DFT results

GaAuO2 [R-3m, No. 166]
functional: r²SCAN, at 300 K with vibrations
r2SCAN volume at 300 K including vibrational effects: 12.16 Å³/atom

2H-Si
functional: r²SCAN, at 300 K with vibrations
r2SCAN volume at 300 K including vibrational effects: 20.28 Å³/atom
measured: Si (Fd-3m): volume 20.02 Å³/atom (diffraction)

CoMnAs [F-43m, No. 216]
functional: r²SCAN, at 300 K with vibrations
r2SCAN volume at 300 K including vibrational effects: 14.36 Å³/atom

Zn3Ag6Cu2Si2 [P-43m, No. 215]
functional: r²SCAN, at 300 K with vibrations
r2SCAN volume at 300 K including vibrational effects: 15.48 Å³/atom

Be2GeO4 [Pc, No. 7]
functional: r²SCAN, at 300 K with vibrations
r2SCAN volume at 300 K including vibrational effects: 9.40 Å³/atom

AlB2-type UB2
functional: r²SCAN, at 300 K with vibrations
r2SCAN volume at 300 K including vibrational effects: 11.26 Å³/atom
measured: volume 11.28 Å³/atom (diffraction)

TiO [P-62m, No. 189]
functional: r²SCAN, at 300 K with vibrations
r2SCAN volume at 300 K including vibrational effects: 10.37 Å³/atom
measured: TiO (Fm-3m): volume 9.11 Å³/atom (diffraction)

Zn2CoMn [Immm, No. 71]
functional: r²SCAN, at 300 K with vibrations
r2SCAN volume at 300 K including vibrational effects: 13.02 Å³/atom

CoYB4 [Pbam, No. 55]
functional: r²SCAN, at 300 K with vibrations
r2SCAN volume at 300 K including vibrational effects: 9.62 Å³/atom

Gd2Ge2O7 [Fd-3m, No. 227]
functional: r²SCAN, at 300 K with vibrations
r2SCAN volume at 300 K including vibrational effects: 11.51 Å³/atom
measured: Gd2Ge2O7 (P1): volume 13.02 Å³/atom (diffraction)

Ti3GaN2 [P63/mmc, No. 194]
functional: r²SCAN, at 300 K with vibrations
r2SCAN volume at 300 K including vibrational effects: 11.88 Å³/atom

PdCaO3 [Cmcm, No. 63]
functional: r²SCAN, at 300 K with vibrations
r2SCAN volume at 300 K including vibrational effects: 11.35 Å³/atom

Zn2Ni [Cmmm, No. 65]
functional: r²SCAN, at 300 K with vibrations
r2SCAN volume at 300 K including vibrational effects: 12.46 Å³/atom

Ga5La3O12 [Ia-3d, No. 230]
functional: r²SCAN, at 300 K with vibrations
r2SCAN volume at 300 K including vibrational effects: 12.82 Å³/atom

ZrLu2O5 [Cmc21, No. 36]
functional: r²SCAN, at 300 K with vibrations
r2SCAN volume at 300 K including vibrational effects: 15.04 Å³/atom

CaB2C16 [Cm, No. 8]
functional: r²SCAN, at 300 K with vibrations
r2SCAN volume at 300 K including vibrational effects: 11.64 Å³/atom

Au3Ac3As4 [I-43d, No. 220]
functional: r²SCAN, at 300 K with vibrations
r2SCAN volume at 300 K including vibrational effects: 26.06 Å³/atom

Au3Ac3Sb4 [I-43d, No. 220]
functional: r²SCAN, at 300 K with vibrations
r2SCAN volume at 300 K including vibrational effects: 28.93 Å³/atom

HgPd [P63/mmc, No. 194]
functional: r²SCAN, at 300 K with vibrations
r2SCAN volume at 300 K including vibrational effects: 18.58 Å³/atom
measured: HgPd (P4/mmm): volume 16.91 Å³/atom (diffraction)

LaGeBO5 [P31]
functional: r²SCAN, at 300 K with vibrations
r2SCAN volume at 300 K including vibrational effects: 12.30 Å³/atom
measured: volume 12.23 Å³/atom (diffraction)

Be3Zn4Si3O13 [P-43n, No. 218]
functional: r²SCAN, at 300 K with vibrations
r2SCAN volume at 300 K including vibrational effects: 10.92 Å³/atom

monoclinic NbGdO4
functional: r²SCAN, at 300 K with vibrations
r2SCAN volume at 300 K including vibrational effects: 12.86 Å³/atom

NdBO3 [Pnma]
functional: r²SCAN, at 300 K with vibrations
r2SCAN volume at 300 K including vibrational effects: 11.92 Å³/atom
measured: volume 11.73 Å³/atom (diffraction)

wurtzite AlSb
functional: r²SCAN+rVV10, at 300 K with vibrations
r2SCAN volume at 300 K including vibrational effects: 29.34 Å³/atom
measured: AlSb (F-43m): volume 28.86 Å³/atom (diffraction)